First-principles data

Ni8GeSi3 [Pm], neutral Ni vacancy (V_Ni) (site 2 of 8), 24-atom simulation cell by r2SCAN => average DOS within approximately ±0.4 eV of the Fermi level 0.406 states/eV per atom
MoCr2S6 [C2/m], 2D form, 2L by PBE+D3(BJ) => average DOS within approximately ±0.2 eV of the Fermi level 0.529 states/eV per atom, degree of spin polarisation around E_F 37.57 %, largest local spin magnetic moment μ_spin 1.295 μ_B
TiPtSi2, (010) film, about 9 Å thick (on the ordered crystal's own axes), with Al for the outermost Si by r2SCAN => average DOS within approximately ±0.2 eV of the Fermi level 0.553 states/eV per atom
Ir3La [R-3m] by rev-vdW-DF2 => average DOS within approximately ±0.4 eV of the Fermi level 0.905 states/eV per atom
W2GaCuO8 [P2], N on the O site (N_O) (site 4 of 4), 1-in-16 replacement by BLYP => cell spin magnetic moment 1 μ_B, largest local spin magnetic moment μ_spin 0.373 μ_B
(0001)-oriented lonsdaleite-type Sn surface, H-passivated thin film, t = 18.9 Å by PBE+SOC (remark: doubtful: it includes the strain energy of another functional's geometry) => excess energy per unit surface area vs. the bulk and free H2 molecules 0.403 J/m^2
(001)-oriented Co2PtSi6 surface [Immm], slab thickness = 22.8 Å by PBEsol => calculated electronic band gap 0.00 eV
K5Cl4I [C2/m], neutral Cl vacancy (V_Cl) (site 1 of 2), 30-atom simulation cell by LDA (remark: doubtful: the moment doesn't fit the electron count, so bands are partly filled on this k-mesh) => cell spin magnetic moment 0.778 μ_B, largest local spin magnetic moment μ_spin 0.108 μ_B
(001)-oriented Co4Fe surface [Immm], slab thickness = 18.9 Å by PBE => E_vac − E_F 4.43 eV
InAl2BP4 [P3m1] by r2SCAN => lattice parameter a 3.774 Å, unit-cell parameter c 12.68 Å, calculated density 3.223 g cm⁻³, average nearest-neighbour interatomic distance 2.254 Å, shortest interatomic distance 1.987 Å
Al7Pt [Fmmm] by PBE+rVV10L => average DOS within approximately ±0.4 eV of the Fermi level 0.326 states/eV per atom
NbHfSe4, 2D form by r2SCAN => E_vac − E_F 5.14 eV
GeSi2O6 [C2] by LDA => lattice parameter a 8.521 Å, unit-cell parameter b 4.849 Å, unit-cell parameter c 5.448 Å
wurtzite ZnS [P63mc] by revPBE+D3 => cell volume per atom 19.7 Å^3/atom; vs experiment: volume = 19.81 Å³/atom (diffraction)
(010)-oriented TaTiSi2 surface [P-6m2], slab thickness = 7.3 Å by PET-OMAD-S (machine-learned potential) => surface energy γ 1.97 J/m^2
Sr5Sb2PO12 [P-1] by TPSS => calculated electronic band gap 0.00 eV
(110)-oriented chalcopyrite CuBS2 surface, slab thickness = 3.5 Å by PBEsol => surface energy γ 0.33 J/m^2
(100)-oriented NiSi2P3 surface [Imm2], slab thickness = 10.5 Å by optB86b-vdW => average DOS within approximately ±0.2 eV of the Fermi level 0.447 states/eV per atom
(110)-oriented Ni2CoFeB2 surface [Fmm2], slab thickness = 3.6 Å by LDA => average DOS within approximately ±0.2 eV of the Fermi level 0.888 states/eV per atom, degree of spin polarisation around E_F -48.37 %, largest local spin magnetic moment μ_spin 2.640 μ_B
AlRu2Nb [P4/mmm], neutral Ru vacancy (V_Ru), 32-atom cell, μ_i = μ_i(pure element) by LDA => energy of formation 2.36 eV
CrIr3Si4 [R3] by r2SCAN => net magnetic moment μ 0.12 μB/atom
(11-20)-oriented CdPbSSe surface [R3m], slab thickness = 4.1 Å by optB86b-vdW => VBM depth below vacuum 5.24 eV
(010)-oriented monoclinic ZrO2 surface, slab thickness = 7.9 Å by LDA (remark: doubtful: it includes the strain energy of another functional's geometry) => surface energy γ 2.61 J/m^2; vs experiment: ZrO2 (monoclinic, P21/c): mean surface energy = 2.9 J/m² (surface enthalpy, hydrated surface, averaged over facets, calorimetry on nanoparticles)
SiGe5N8 [Pm], neutral Cu interstitial (Cu_i), 28-atom cell, μ_i = μ_i(pure element) by r2SCAN+D3(BJ) (remark: doubtful: it includes the strain energy of another functional's geometry) => energy of formation 3.55 eV